r2SCAN+rVV10 predicts that Cs5U2S4ICl8 in Immm, No. 71 has a crystal density of 4.16 g/cc, an energy above the lowest-energy combination of other phases of -5 meV/atom and a cohesive energy Ec of 4.01 eV atom⁻¹.

r2SCAN meta-GGA gives sodium metabismuthate in Pnna, No. 52 an enthalpy of formation of -1.3 eV atom⁻¹.

DFT (PBE) predicts that yttrium barium cuprate in Pmmm, No. 47 has an enthalpy of formation of -1.8 eV atom⁻¹. When it is measured, the formation enthalpy is -2.12 eV/atom (solution calorimetry).

PBEsol+DMFT at 600 K with a fixed double counting, paramagnetic predicts that yttrium iron nitride (YFe2N2) in P-3m1, No. 164 (double counting: fixed, kelvin: 600) has an energy gap from paramagnetic DMFT of 0.0 eV, a largest dynamically screened local magnetic moment along a single axis in the paramagnetic phase (DMFT) of 2.7 μB and a largest equal-time local moment along one axis in DMFT of 2.90 μB.

r2SCAN+U+V (U and V by linear response) gives Mn2FeOF5 in P-421m, No. 113 (element: Mn) a r2SCAN+U+V band gap of 3.51 eV.

r2SCAN meta-GGA gives sodium cadmium fluoride (Na2CdF4) in Cmmm, No. 65 a magnetic moment per atom of 0.0 μB per atom.

HSE06 hybrid DFT predicts that LuAl3SbSe5 in P-31m has a theoretical minimum vertical gap between the valence and conduction bands of 1.65 eV.

r2SCAN meta-GGA gives intermetallic Co2IrPt2 in P41212, No. 92 a largest local moment of 2.20 μB, a magnetization of 0.98 T, a magnitude of the spin polarization at the Fermi level of 35 % and an energetic preference for ferromagnetism over the lowest-lying alternative ordering of 126 meV per magnetic atom.

r2SCAN meta-GGA gives TiSeBr in Pm, No. 6 an enthalpy of formation of -1.3 eV atom⁻¹.

r2SCAN+U gives lithium iron tungsten oxide (Li2FeW2O8) in P-1, No. 2 an enthalpy of formation of -2.2 eV atom⁻¹.

r2SCAN meta-GGA gives strontium nickel arsenide (SrNiAs) in P63/mmc, No. 194 a magnetic moment per atom of 0.1 μB per atom.

r2SCAN meta-GGA gives chromium iridium nitride (Cr2IrN) in P-6m2, No. 187 an energy above the lowest-energy combination of other phases of 75 meV/atom.